DFT results

compound  space group  case  expt.  theory  remark  result
ScGe  Pnma  -  -  r2SCAN  -  ΔH_f -0.90 eV atom⁻¹
Si2C3  Cm  -  -  HSE06  -  computed widest band gap in the vicinity of the Fermi level 1.441 eV; computed HOMO-LUMO energy gap ΔE_HL 1.441 eV
beta-Mn-type Mo3Al2C  -  -  -  r2SCAN  -  density of states within about 0.4 eV of the Fermi energy 0.629 states/eV per atom
Ta8Nb2C7S  C2/m  dopant pair: middle  -  HISS  -  density of states within about 0.4 eV of the Fermi energy 0.270 states/eV per atom
Pt2Si3  P63/mmc  (10-10) surface, 10.1 Å film  -  PBEsol  -  WF 4.93 eV
BeZnTe2  Cm  (010) surface plane, 10.3 Å slab  -  r2SCAN  -  electron affinity χ 3.35 eV
HfZr2V2N5  R-3m  Hf_Zr (q = 0), periodic cell with 40 atoms  -  PBEsol+DMFT  -  largest screened d-shell local moment in the paramagnetic phase 1.971 Bohr magnetons; largest instantaneous d-electron local moment 2.432 Bohr magnetons
IrZn15  P-6m2  Cd substituting for Zn (site 1 of 5), 1 in 45  -  PET-OMAD-S (machine-learned potential)  -  ΔE_sub 0.34 eV
magnesia (MgO)  -  vanadium atom occupying a Mg lattice site, 1 out of 27  undoped MgO (Fm-3m): band gap = 7.8 eV (direct)  PBE0-1/3  -  computed widest band gap in the vicinity of the Fermi level 5.110 eV; computed HOMO-LUMO energy gap ΔE_HL 5.110 eV; total spin moment per cell 3 Bohr magnetons; largest local magnetic moment (spin contribution) 2.398 Bohr magnetons
HfCu2  P6/mmm  -  -  optB88-vdW  -  density of states within about 0.4 eV of the Fermi energy 0.543 states/eV per atom
M'-yttrium tantalate  P2/c  Ca_Ta, 1 out of 4  YTaO4 (P2/c): optical gap = 5.1 eV (at an unstated temperature, from absorption and luminescence, on a powder)  PBEsol  -  computed widest band gap in the vicinity of the Fermi level 3.260 eV; computed HOMO-LUMO energy gap ΔE_HL 0.000 eV
ScFe12  I4/mmm  Ru substituting for Fe (site 3 of 3), 1 in 24  -  PBEsol  -  density of states within about 0.4 eV of the Fermi energy 1.269 states/eV per atom; DOS spin polarization near E_F 12.24 %; total spin moment per cell 42.23 Bohr magnetons; largest local magnetic moment (spin contribution) 2.316 Bohr magnetons
Ta4Mo  R-3m  (10-11) surface plane, 11.5 Å slab  -  r2SCAN  -  surface energy 3.03 J m-2
Mo3Pd13  Amm2  Pt_Pd (site 1 of 7), 1 out of 26  -  OFR2  doubtful: it includes the strain energy of another functional's geometry  ΔE_sub -0.23 eV
Ba2YSnO6  Fm-3m  F_O, 1 out of 18  -  HSE03  -  density of states within about 0.4 eV of the Fermi energy 0.591 states/eV per atom
Ti3GaN2  P63/mmc  O_N, 1 out of 16  -  OFR2  -  density of states within about 0.4 eV of the Fermi energy 0.485 states/eV per atom
EuCuGa3  I4mm  Si substituting for Ga (5-fold site), 1 in 15  -  PBEsol  not the ground state  ΔE_sub -0.10 eV
MoIr3  P63/mmc  Pb substituting for Mo, 1 in 6  -  r2SCAN  -  unit-cell edge length a 5.538 Å; unit cell dimension c 4.440 Å; mean distance between the dopant and its 12 nearest neighbours 2.819 Å; ΔV_atom/V_atom 1.971 %
TiMnCu4Ga2  P4/mmm  Ag substituting for Ti, 1 in 4  -  PBEsol  -  ΔE_sub 1.44 eV
InSbO3  R3m  Ge_Sb, 1 out of 7  -  HSE06  -  computed widest band gap in the vicinity of the Fermi level 2.286 eV; computed HOMO-LUMO energy gap ΔE_HL 2.286 eV; total spin moment per cell 1 Bohr magnetons; largest local magnetic moment (spin contribution) 0.156 Bohr magnetons
Ru4AuAl5  P4/mmm  (101) surface plane, 8.9 Å slab  -  MS-B86bl  doubtful: it includes the strain energy of another functional's geometry  surface energy 2.55 J m-2
Ni3Si4  R-3m  (11-20) surface, 5.4 Å film  -  PBEsol  -  density of states within about 0.2 eV of the Fermi energy 0.410 states/eV per atom
cadmium(II) oxide (CdO)  P63/m  (10-10) surface plane, 19.7 Å slab  bulk CdO (Fm-3m): smallest direct gap = 2.28 eV (100 K, thermoreflectance)  r2SCAN  -  computed E_g^dir 0.593 eV
HfGe  Fm-3m  Si_Ge, 1 out of 16  -  MACE-MPA-0 (machine-learned potential)  -  ΔE_sub 0.06 eV